Calculated properties

Within PBEsol, V₄ZnAlN₂ (space group P-6m2) is found to have a bulk modulus of 187 GPa.

Within r2SCAN, BaZnGeSi2 (space group I-4m2) is found to have a resistivity times mean free path, ρλ (along c) of 99.72 10⁻¹⁶ Ω m².

Within PBEsol+SOC, AlB2-type niobium diboride (space group P6/mmm) (+0.8% biaxial strain in the (10-10) plane) is found to have a volume of 9.2 Å³ per atom.

Within r2SCAN+SOC, ZnAu (space group R-3m) (2 + 2 superlattice) is found to have a density of states within about 0.4 eV of the Fermi level of 0.288 states/eV per atom.

Within r2SCAN, Ni₂AuSn₂ (space group P3m1) (at 6 GPa) is found to have a density of states within about 0.2 eV of the Fermi level of 0.364 states/eV per atom.

HfIr₂Ga (space group I4/mmm) (-1.6% biaxial strain in the (001) plane) was studied in r2SCAN, where its volume equals 15.3 Å³ per atom.

Zn5STe4 (space group I-4) was studied in LDA, where its mean electron effective mass equals 0.10 electron masses.

Within MACE-MPA-0 (machine-learned potential), InGa2AlSb4 (space group C2/m) is found to have a shear modulus (Hill average) of 13.61 GPa, a Young's modulus (Hill average) of 37.21 GPa, a Poisson's ratio (Hill average) of 0.367, a longitudinal speed of sound in a polycrystal of 3.210 km/s, a transverse speed of sound in a polycrystal of 1.469 km/s and an elastic Debye temperature of 167.9 K.

Within WC, CsH₂I (space group Pmmn) (+2.4% biaxial strain in the (001) plane, other dimensions held) is found to have an energy relative to the unstrained cell of 1.869 meV/atom and a mean in-plane stress, positive in tension of 0.394 GPa.

Within rVV10, ZnC2N2S2 (space group C2/m) is found to have a bulk modulus of 24 GPa.

MgTiAuLi (space group F-43m) was studied in LDA, where its mean electron effective mass equals 0.99 electron masses.

Within MN12-L, VNi (space group P21/m) is found to have a density of states within about 0.2 eV of the Fermi level of 1.144 states/eV per atom and a mean Fermi velocity of 2.742 10⁵ m/s.

Al₂P (space group P-3m1) was studied in r2SCAN, where its formation energy equals 0.16 eV per atom.

TaAu₃Al₂ (space group P4/mmm) was studied in r2SCAN, where its density equals 13.92 g/cm³, its mean distance to the nearest neighbour equals 2.757 Å, its lattice constant a equals 3.017 Å, its lattice constant c equals 10.83 Å and its mean distance from the Au site to its first shell of neighbours equals 2.926 Å.

Mg2Al3InO8 (space group Cm) was studied in MACE-MPA-0 (machine-learned potential) (remark: without LO-TO splitting), where its highest zone-center phonon frequency equals 740 cm⁻¹.

Ti₈CuRuRh₂ (space group I4/mmm) was studied in SOGGA11, where its calculated band gap equals 0.00 eV.

Within r2SCAN, CaY₂InC (space group P4/mmm) is found to have a density of 4.689 g/cm³, a mean distance to the nearest neighbour of 2.675 Å, a lattice constant a of 4.914 Å, a lattice constant c of 5.056 Å and a mean distance from the C site to its 6 nearest neighbours of 2.481 Å.

ScIn₃ (space group I4/mmm) was studied in r2SCAN, where its resistivity at 300 K equals 15.1 μΩ cm.

When Cr2Zr (Fd-3m) is measured, the volume is 15.65 Å³/atom (diffraction). C15 Cr₂Zr was studied in r2SCAN, where its volume equals 14.9 Å³ per atom.

ordered GeS₀.₄Se₀.₆ (space group I4/mmm) was studied in HSE06, where its formation energy equals -0.13 eV per atom.

Within HSE06, Sr₂CdAsSb (space group Cmc2₁) (+1.5% biaxial strain in the (010) plane) is found to have a lattice constant a of 4.657 Å, a lattice constant b of 16.95 Å, a lattice constant c of 8.156 Å, a density of 4.998 g/cm³, a mean distance to the nearest neighbour of 2.946 Å and a shortest distance from Cd to its first shell of neighbours of 2.759 Å.

BiSbAlS₄Br (space group Cm) (-2.4% biaxial strain in the (001) plane, other dimensions held) was studied in HSE06+D3(BJ), where its lowest optical phonon at the zone centre (negative if imaginary) equals 62.36 cm⁻¹.

TaNbCo₃Cu (space group R3m) (+3% biaxial strain in the (0001) plane, other dimensions held) was studied in LDA (VWN), where its density of states within about 0.2 eV of the Fermi level equals 1.228 states/eV per atom.

Experimentally, CdGeAs2 (I-42d) has a highest zone-centre phonon of 274 cm⁻¹ (at room temperature, by Raman scattering, on a slice of an ingot). Within LDA, chalcopyrite cadmium germanium diarsenide (+3.6% shear strain between [001] and [110]) (remark: without LO-TO splitting) is found to have a highest zone-center phonon frequency of 269 cm⁻¹.